Simulation summary

Cd3In (#71), +1.6% uniaxial strain along [100], other dimensions held by PW91 -> N(E) within ~0.2 eV of EF 0.339 states/eV per atom, mean Fermi velocity ⟨vF⟩ 11.81 10⁵ m/s
ordered K0.5Li0.5NbO3 (#160), +1.6% biaxial strain in the (0001) plane, other dimensions held by PW91 -> calculated minimum direct energy gap 2.167 eV
AlPS4 (I222), +0.8% biaxial strain in the (001) plane by rev-vdW-DF2 -> strain-induced change in total energy 0.510 meV atom⁻¹, average in-plane stress (tensile positive) 0.468 GPa
beta-cristobalite-type GeO2 (I-42d) by r2SCAN -> calculated minimum direct energy gap 4.808 eV; vs measured: GeO2 (rutile, P42/mnm): band gap 4.68 eV (10 K, optical absorption)
ordered Cd0.5Hg0.5O (#123), +1.6% biaxial strain in the (001) plane by MACE-MPA-0 (machine-learned potential) -> strain-induced change in total energy 1.849 meV atom⁻¹, average in-plane stress (tensile positive) 1.265 GPa
GeSb2SeTe3, sheet, +1% uniaxial strain along a shortest lattice vector by GLLB-SC -> direction-averaged hole mass mh (harmonic mean) 0.270 m_e
YSc4GaN6 (#99), at 3 GPa by PBEsol -> unit cell dimension a 3.175 Å, unit-cell edge length c 13.59 Å, calculated density 5.122 g/cm^3, mean nearest-neighbor separation 2.151 Å, shortest Ga–neighbor distance in the first coordination shell 2.026 Å, maximum first-shell bond length around gallium 2.247 Å
dilithium disulfide (#189) by AM05 -> mean atomic volume 17.1 Å³ per atom